- trigonal CdHgZnS3 in P3m1: PET-MAD-S 1.6 (machine-learned potential) average volume per atom 23.6 A^3/atom
- orthorhombic HfSiO4 in Pmmm: MACE-MPA-0 (machine-learned potential) average volume per atom 10.5 A^3/atom [experiment: HfSiO4 (I41/amd): volume = 10.73 Å³/atom (diffraction)]
- orthorhombic SnSiO4 in Cmmm: PBEsol enthalpy of formation -2.12 eV/atom
- HfZrSi2 in Pmc21, (010) surface, 10.6 Å film: PBEsol (remark: doubtful: it includes the strain energy of another functional's geometry) specific surface energy 2.54 J m-2
- monoclinic PdPt2Ni12 in C2/m: EAM (force field) average volume per atom 11.7 A^3/atom
- CoPtSi2 in P21, (001) surface, 14.1 Å film: PBEsol specific surface energy 1.27 J m-2
- tetragonal CsNaPdI2Br4 in I-4m2: PBEsol calculated band gap 0.18 eV
- rhombohedral GaAl in R-3m: RPBE (remark: doubtful: it includes the strain energy of another functional's geometry) enthalpy of formation 0.06 eV/atom
- orthorhombic Ga4PSb3 in Amm2: PET-OMAD-S (machine-learned potential) θ_D from the mean sound velocity 259.3 K
- Bi2Te3 in R-3m, sheet, 3 layers: LDA ionization potential (IP) 5.14 eV [experiment: Bi2Te3 (R-3m): ionisation energy = 5.3 eV (photoemission threshold)]
- cubic Mo(110) in Im-3m, 6.7-Å-thick slab: LDA specific surface energy 3.51 J m-2 [experiment: Mo (bcc, Im-3m): mean surface energy = 2.2 J/m²]
- scheelite-type AgReO4: PBEsol enthalpy of formation -1.20 eV/atom [experiment: formation enthalpy = -735.8 kJ/mol (evaluated thermochemical data)]
- trigonal Mg6S3Te2Se(10-10) in P31m, 19.2-Å-thick slab: CHGNet 0.3.0 (machine-learned potential) specific surface energy 0.29 J m-2
- tetragonal SnSb(100) in I-4m2, 8.9-Å-thick slab: PBEsol average nearest-neighbor distance ⟨d_NN⟩ 2.997 Å, slab thickness between the outermost nuclei 5.843 Å, minimum atomic pair distance r_min 2.988 Å
- B20 CrSi(001), 9.1-Å-thick slab: PBE (remark: doubtful: it includes the strain energy of another functional's geometry) specific surface energy 2.21 J m-2
- monoclinic Fe2SbAsS2(010) in Pc, 5.8-Å-thick slab: MACE-MPA-0 (machine-learned potential) specific surface energy 0.74 J m-2
- orthorhombic SrCaVTaO6 in Pmmm: PBE average bond length from Ca to its 12 closest atoms 2.800 Å
- wurtzite ZnO in P63mc, (10-10) surface, 5.6 Å film: PBE+U EA 4.42 eV [experiment: electron affinity = 4.6 eV ((10-10) face)]
- orthorhombic CrVO4 in Cmcm: PBE maximum spin magnetic moment on a single atom 2.302 μ_B [experiment: ordered moment = 2.1 μB (powder, for Cr, 4.2 K, low-resolution neutron diffraction)]
- monoclinic Cu2Al3(010) in C2/m, 4.4-Å-thick slab: PBE+D3(BJ) WF 4.12 eV
- Tl3NSe2S in Cm: r²SCAN (remark: doubtful: it includes the strain energy of another functional's geometry) mixing enthalpy with respect to R3m Tl3NSe3 and R3m Tl3NS3 -0.784 meV/atom
- hexagonal Ir2GaPb(11-20) in P-6m2, 5.9-Å-thick slab: optB88-vdW (remark: doubtful: it includes the strain energy of another functional's geometry) specific surface energy 1.50 J m-2
- Hf2SiGeO8 in Cmmm: PBEsol θ_D from the mean sound velocity 612.1 K, harmonic mean of the directional hole effective masses 1.731 m_0
- trigonal Pt4S3Se5 in P3m1, Fe_Pt (site 4 of 4), 1-in-12 replacement: rev-vdW-DF2 density of states N(E) averaged over approximately E_F ± 0.4 eV 0.278 states/eV per atom, degree of spin polarisation around E_F -18.64 %, net spin magnetic moment per cell 0.827 μ_B, maximum spin magnetic moment on a single atom 0.764 μ_B